[rigid-ion Morse (force field)] Ba2TiSnO6 (space group P4/mmm), +4.5% biaxial strain in the (001) plane: atomic volume = 14.2 A^3/atom
[GFN1-xTB (tight binding)] hcp Ir (space group P63/mmc, #194): atomic volume = 15.4 A^3/atom; vs experiment: Ir (Fm-3m): volume = 14.15 Å³/atom (diffraction)
[PET-MAD-S 1.6 (machine-learned potential)] PtCu3Al6 (space group Pm, #6): atomic volume = 15.0 A^3/atom
[CHGNet 0.3.0 (machine-learned potential)] NiZn5O6 (space group P3m1, #156), biaxial ε∥ = +2%, (0001) plane: atomic volume = 12.6 A^3/atom